First-principles data

According to PET-OMat-S (machine-learned potential), RuRhNiAl (F-43m) has a lowest zone-center optical phonon frequency (negative if imaginary) of 160.0 cm^-1.

At the AM05 level, WGeSi (Amm2, orthorhombic) (-1% uniaxial strain along [010]) shows a calculated energy gap of 0.00 eV.

At the MACE-MPA-0 (machine-learned potential) level, Pt3Zn3Sn2 (Pmm2, orthorhombic) (-2% uniaxial strain along [100]) shows a mean atomic volume of 17.1 Å^3/atom.

According to PET-OMat-S (machine-learned potential), BaMnSb2 (I4/mmm, tetragonal) (at 0.5 GPa) has a mean atomic volume of 30.1 Å^3/atom. In experiments on BaMnSb2 (I4/mmm) at ambient pressure, the volume is 31.22 Å³/atom (diffraction).